HISS gives Ba1 Fe1 La1 O4 (I4mm) a highest spin moment of any atom of 4.154 Bohr magnetons.
LDA predicts that Cs2KMoBr4Cl2 (I4/mmm) has a highest spin moment of any atom of 2.344 Bohr magnetons.
HSE12 predicts that a freestanding sheet of Ge1 Mn1 Te3 (R-3) (2 layers) has a highest spin moment of any atom of 4.519 Bohr magnetons.
HSE06 gives zircon-type PrCrO4 a highest spin moment of any atom of 1.868 Bohr magnetons.
r²SCAN+rVV10 predicts that a neutral I vacancy defect (next to 2 Ga and 1 Y) in Ga1 I4 Y1 (C2/m) (36-atom cell) has a highest spin moment of any atom of 0.102 Bohr magnetons.
HSE06 gives Br6 Cs2 Mn1(110) surface (Fm-3m) (11.2 Å film) a highest spin moment of any atom of 3.602 Bohr magnetons.
AM05+U predicts that Han purple (BaCuSi2O6) (I4/mmm) has a highest spin moment of any atom of 0.639 Bohr magnetons.
r²SCAN+rVV10 predicts that Ag1 Co1 F4(010) surface (Cmmm) (7.2 Å film) (remark: not the ground state) has a highest spin moment of any atom of 3.136 Bohr magnetons.
HSE06 predicts that Am1 C1 O5 Rb1 (P63/mmc) has a highest spin moment of any atom of 3.348 Bohr magnetons.
GGA-PBEsol gives ordered CoGa0.2Al0.8(110) surface (P4/mmm) (4.0 Å film) a highest spin moment of any atom of 0.731 Bohr magnetons.
GGA-PBEsol predicts that O3 V2 (R-3) has a highest spin moment of any atom of 1.327 Bohr magnetons. Experimentally, O3 V2 (monoclinic, C2/c) has an ordered moment of 1.2 μB (for V, low-temperature insulating phase).
optB86b-vdW gives Co1 Rh2 Ti2 Zr1 (I4mm) (remark: doubtful) a highest spin moment of any atom of 0.000 Bohr magnetons.
HSE06 predicts that Ag1 Br5 Cl1 Cs1 Ru1 (P1) (remark: doubtful: the cells may be in different spin or electronic states, so their differences needn't come from the stated change) has a highest spin moment of any atom of 1.571 Bohr magnetons.
GGA-PBEsol predicts that Pb on the Y site (site 2 of 2) in Gd3 O6 Y1 (R-3) (1 in 4) has a highest spin moment of any atom of 6.844 Bohr magnetons.
LDA predicts that double perovskite Ca2NiWO6 has a highest spin moment of any atom of 1.526 Bohr magnetons. When it is measured, the ordered moment is 1.94 μB (for Ni, 10 K, neutron powder diffraction).
LDA predicts that Cr1 Si1 Te3 (R-3) has a highest spin moment of any atom of 2.843 Bohr magnetons. Experiment gives it an ordered moment of 2.86 μB (layered rhombohedral, single crystal, for Cr, 2 K, dc magnetization).